First-principles data

compound & space group & case & functional & remark & result & measured \\
\hline
ordered Hf$_{0.5}$Zr$_{0.25}$Ti$_{0.25}$N & P2/m, No. 10 & Nb$_{\mathrm{Ti}}$ defect, 1 in 4 & PET-OMAD-S (machine-learned potential) & - & substitution energy E$_{sub}$ 1.26 eV & - \\
r-BN & R3m, No. 160 & - & rev-vdW-DF2 & - & a-axis lattice constant 2.511 Å; c 9.713 Å; density ρ 2.332 g/cm³; nearest-neighbor distance averaged over all atoms 1.450 Å; mean layer spacing 3.238 Å & a = 2.504, c = 10 Å (r-BN, 298 K, X-ray structural analysis), density 2.25 g/cm³ (rhombohedral) \\
TiCu2 & Cmcm & (001) surface, 8.7 Å film & r²SCAN & - & work function Φ 4.61 eV & - \\
In$_3$GaAl$_2$As$_6$ & P3m1, No. 156 & Mg$_{\mathrm{In}}$ defect (site 3 of 3), 1 in 9 & DFT-LDA & - & theoretical energy of the lowest unoccupied state relative to the highest occupied state 0.000 eV & - \\
ordered Sn$_{0.5}$Ge$_{0.25}$Si$_{0.25}$ & P3m1, No. 156 & Bi$_{\mathrm{Sn}}$ defect (next to 4 Ge), 1 in 16 & GGA-PBEsol & - & substitution energy E$_{sub}$ 0.76 eV & - \\
fluorite-type PtGa$_2$ & Fm$\bar{3}$m, No. 225 & - & GGA-PBEsol & - & a-axis lattice constant 5.917 Å; density ρ 10.72 g/cm³; nearest-neighbor distance averaged over all atoms 2.562 Å; average distance from Ga to its 4 nearest neighbors 2.562 Å & a = 5.91 Å (C1 (fluorite or antifluorite type)) \\
GeBiSb$_3$Te$_7$ & P3m1, No. 156 & Sb$_{\mathrm{Te}}^{0}$ defect (site 7 of 7), 36-atom cell, from the pure elements & GGA-PBE & doubtful: it includes the strain energy of another functional's geometry & formation energy 0.57 eV & - \\
IrPd$_2$NiGe$_2$(001) surface & P$\bar{4}$m2, No. 115 & 19.3 Å film & PET-OMat-S (machine-learned potential) & - & surface energy σ 1.08 J/m2 & - \\
ordered Cd$_{0.25}$Zn$_{0.75}$S$_{0.75}$Se$_{0.25}$ & R3m, No. 160 & - & MACE-MPA-0 (machine-learned potential) & - & bulk modulus B 61 GPa & - \\
BeCo & Pm-3m & Ga substituting for Be, 1 in 16 & GGA-PBE & - & a-axis lattice constant 2.614 Å; average distance from the dopant site to its 8 nearest neighbors 2.344 Å; relative change in volume per atom 2.685 % & - \\
Ga$_4$Al$_2$As$_5$Sb & Pm, No. 6 & - & HSE & - & theoretical largest E$_g$ near the Fermi energy 1.115 eV; theoretical energy of the lowest unoccupied state relative to the highest occupied state 1.115 eV & - \\
low cristobalite (SiO$_2$) & - & (001) surface plane, 10.6 Å film & HSE06@PBE & - & CBM depth below vacuum 3.97 eV & SiO2 (amorphous): electron affinity 0.9 eV (298 K) \\
Hf2Ti4C3N3 & P1 & F substituting for C (site 3 of 3), 1 in 6 & GGA-PBEsol & - & average DOS within approximately ±0.4 eV of the Fermi level 0.354 states/eV per atom & - \\
wurtzite AlSb(11$\bar{2}$0) surface & - & 13.0 Å film & PBEsol+D3(BJ) & - & ionization energy 5.01 eV & AlSb (F-43m): ionisation energy 5.2 eV \\
ordered Ga$_{0.5}$Al$_{0.5}$P(11$\bar{2}$0) surface & R3m, No. 160 & 3.9 Å film & HSE06@PBE & - & ionization energy 6.31 eV & - \\
B$_2$NP(11$\bar{2}$0) surface & R3m, No. 160 & 7.2 Å film & HSE & - & CBM depth below vacuum 4.39 eV & - \\
orthorhombic ReMo$_3$S$_8$ & Pmm2 & - & GFN1-xTB (tight binding) & doubtful: it relaxed to a cell whose proportions differ from the given one's by over 8% & average DOS within approximately ±0.4 eV of the Fermi level 0.230 states/eV per atom & - \\
tetragonal InTe & I4/mcm & (101) surface, 11.1 Å film & GGA-PBE & - & theoretical VBM–CBM gap 0.48 eV & bulk InTe (tetragonal TlSe-type, I4/mcm): band gap 0.4 eV (77 K, scanning tunnelling spectroscopy) \\
Y$_3$InN$_4$ & Pm$\bar{3}$m, No. 221 & - & r2SCAN+rVV10 & - & alloy formation enthalpy from the Fm$\bar{3}$m parent compounds YN and InN 28.70 meV atom⁻¹ & - \\
ordered InAl$_{0.5}$Ga$_{0.5}$O$_3$ & R3, No. 146 & Li$_{\mathrm{i}}^{0}$ defect, 40-atom cell, from the pure elements & GGA-PBE & - & formation energy 0.01 eV & - \\
beta-GaS & P6$_3$/mmc, No. 194 & - & SevenNet-0 (machine-learned potential) & doubtful: it includes the strain energy of another functional's geometry & heat of formation -0.64 eV per atom & formation enthalpy -209.2 kJ/mol (298.15 K) \\
Ga3Al4As7 & Cm & neutral As vacancy (site 1 of 7), 42-atom cell & DFT-LDA & doubtful: the moment doesn't fit the electron count, so bands are partly filled on this k-mesh & net spin magnetic moment per cell 0.530 Bohr magnetons; largest local spin magnetic moment μ$_{spin}$ 0.036 Bohr magnetons & - \\
SnGeSe2 & P21/m & sheet, 4 layers & rev-vdW-DF2 & - & energy of cleavage 0.48 J/m2 & - \\
AgCuAu$_2$Sn$_2$ & Immm, No. 71 & - & PET-MAD-S 1.6 (machine-learned potential) & - & heat of formation -0.02 eV per atom & - \\
ordered Sb$_2$S$_{1.5}$Te$_{1.5}$ & Cm, No. 8 & ultrathin sheet, 1 layer & PBE+D3(BJ) & - & heat of formation -0.13 eV per atom & - \\
Rb$_4$MoSe$_2$S$_2$ & Cmm2, No. 35 & - & PET-OMat-S (machine-learned potential) & - & bulk modulus B 11 GPa & - \\
TaW6 & Fmmm & (010) surface, 4.5 Å film & GGA-PBEsol & - & surface energy σ 3.35 J/m2 & - \\
Hf$_3$SeS$_5$ & - & ultrathin sheet & GGA-PBEsol & - & heat of formation -1.55 eV per atom & - \\
ferroelectric LiNbO$_3$(11$\bar{2}$0) surface & R3c, No. 161 & 7.7 Å film & HSE06@PBE & - & theoretical minimum direct energy gap 4.798 eV & bulk LiNbO3 (R3c): smallest direct gap 3.9 eV (single crystal, 298 K, direct transition) \\
AgIn & - & (100) slab, about 7 Å thick (on the ordered crystal's own axes) & PW91 & - & work function Φ 4.21 eV & - \\
Al & - & H$_{\mathrm{i}}^{0}$ defect, 27-atom cell & optB86b-vdW & doubtful: the k-mesh, or the interpolation on it, may be too coarse & average DOS within approximately ±0.4 eV of the Fermi level 0.421 states/eV per atom & - \\
lautite (CuAsS) & - & - & r²SCAN & - & heat of formation -0.26 eV per atom & formation enthalpy -64.3 kJ/mol (at 298 K, by electromotive force measurements) \\